Simulation summary

Within a test of r²SCAN+U's magnetic order (no splitting calculated), NiVO(AsO4) [C2/c] is found to have an average altermagnetic spin splitting (HSE06) of 0.000 eV.

Sr₂RhO₅ [P2₁2₁2₁] was studied in r²SCAN, where its largest site-resolved magnetic moment equals 1.16 μ_B, its saturation magnetization equals 0.00 T and its magnetic energy difference ΔE = E_other − EFM (lowest-energy other order) equals -4 meV per magnetic atom.

Ga8C [C2/m] was studied in r²SCAN, where its magnetic moment equals 0.00 Bohr magnetons per atom.

Within r²SCAN+rVV10, Zn2SnSb2 [C2/m] is found to have a shear modulus G of 26 GPa and a tensile modulus of 66 GPa.

MnSc₂HfSe₆ [P3̄1m] was studied in r²SCAN+rVV10, where its largest site-resolved magnetic moment equals 4.34 μ_B, its saturation magnetization equals 0.00 T and its magnetic energy difference ΔE = E_other − EFM (lowest-energy other order) equals -19 meV per magnetic atom.

Zn₃InN₃ [P4₂/nmc] was studied in r²SCAN, where its density ρ equals 6.53 g/cc, its decomposition energy (negative if stable) equals 7 meV per atom, its E_coh per atom equals 3.07 eV atom⁻¹ and its D(EF) equals 0.00 per eV per atom.

Within HSE, Cu₄VO₄ [Immm] is found to have a calculated Eg (direct) of 2.00 eV and a density ρ of 5.71 g/cc.

Within r²SCAN, FeNi3 [P63/mmc] is found to have a magnetic moment of 1.31 Bohr magnetons per atom. Experimentally, Fe0.25Ni0.75 (Pm-3m) has a saturation moment per atom of 1.22 μB (single crystal, 300 K, atomically ordered, volume magnetization).

V₁₁Mn₈Al₅ [P4/mmm] was studied in r²SCAN, where its heat of formation equals -0.29 eV atom⁻¹.

LaYMgO₄ [P4/nmm] was studied in r²SCAN, where its heat of formation equals -3.44 eV atom⁻¹.

Within r²SCAN, Mg₅VO₆ [P4/mmm] is found to have a density ρ of 3.94 g/cc, a decomposition energy (negative if stable) of 15 meV per atom and an E_coh per atom of 5.36 eV atom⁻¹.

Au₄PCl [P1̄] was studied in r²SCAN+rVV10, where its volume equals 21.1 A^3/atom.

Within r²SCAN+rVV10, Sn₃Sb₂Te₆ [R3̄m] is found to have a calculated Eg (direct) of 0.33 eV.

K₃Mn₅Al₃SbO₁₈ [P1] was studied in r²SCAN+rVV10, where its shear modulus G equals 35 GPa and its tensile modulus equals 89 GPa.

CaB4 [P4/mbm] was studied in r²SCAN, where its shear modulus G equals 122 GPa and its tensile modulus equals 287 GPa.

Within r²SCAN, the CoIr(202̄3) surface [P6₃/mmc] is found to have a work function φ of 5.05 eV.

A (201̄) slab of CoMnO₃(OH) [Pm] was studied in r²SCAN+rVV10 (remark: may be polar), where its surface energy σ equals 1.59 J/m2.

TiFeGe [P6̄2m] was studied in r²SCAN, where its shear modulus G equals 79 GPa and its tensile modulus equals 200 GPa.

Within r²SCAN, Sr₄Y₄Mn₂Fe₃Zr₃O₂₄ [Cc] is found to have a volume of 12.2 A^3/atom.

Within r²SCAN+rVV10, Sc₂SnTe₅ [C2/m] is found to have a density ρ of 5.58 g/cc, a decomposition energy (negative if stable) of 70 meV per atom, an E_coh per atom of 3.96 eV atom⁻¹ and a D(EF) of 0.26 per eV per atom.

La₂PdAgBi₄ [P4/nmm] was studied in r²SCAN+rVV10, where its heat of formation equals -0.76 eV atom⁻¹.

Pd₂TiO₄ [P2/m] was studied in HSE, where its magnetic moment equals 0.00 Bohr magnetons per atom.

Within r²SCAN+U, LiMnO₂ [P2₁/c] is found to have a density ρ of 4.25 g/cc. In the lab, LiMnO2 (orthorhombic, Pmmn) shows a density of 4.2 g/cm³.

Within r²SCAN, CsK₂LiGe₂Si₂ [Cmcm] is found to have a density ρ of 2.77 g/cc, a decomposition energy (negative if stable) of 10 meV per atom and an E_coh per atom of 2.88 eV atom⁻¹.

Within r²SCAN, Fe₃RuAl₄ [I4/mmm] is found to have a calculated band gap Eg of 0.00 eV.

Within r²SCAN+U+rVV10, Co₂ClF₃ [R3̄m] is found to have a density ρ of 3.84 g/cc and a decomposition energy (negative if stable) of 98 meV per atom.

Within r²SCAN, Li₂HgO₂ [R3̄m] is found to have a K0 of 64 GPa.

Within HSE, Cu₂MgSiTe₃S [Cm] is found to have a calculated Eg (direct) of 1.75 eV and a calculated band-gap energy (incl. SOC) of 1.60 eV.

Mo₂SiO₅ [R3̄c] was studied in r²SCAN, where its heat of formation equals -2.28 eV atom⁻¹.

Within r²SCAN+U, SrCrF₆ [C2/m] is found to have a volume of 12.5 A^3/atom. Experiment gives SrCrF6 (R-3m) a volume of 12.52 Å³/atom (diffraction).

Within r²SCAN, Hf₂TiN₄ [C2/m] is found to have a volume of 13.0 A^3/atom.

the MgVMo₃N₆(21̄1̄3) surface [P3̄1m] was studied in r²SCAN, where its surface energy σ equals 2.12 J/m2.